DFT-PBEsol predicts that Mg3ZnO4 (Pm-3m) (at 20 GPa) has a volume of 8.6 Å³/atom.
MEAM (force field) gives NiTi2 (Fd-3m) a volume of 14.6 Å³/atom. In the lab, it shows a volume of 14.94 Å³/atom (diffraction).
PET-OMAD-S (machine-learned potential) gives MgGeAs2 (I-42d) a volume of 24.6 Å³/atom.
PBE+U gives Al14Rh2La3Eu (Imm2) a volume of 20.9 Å³/atom.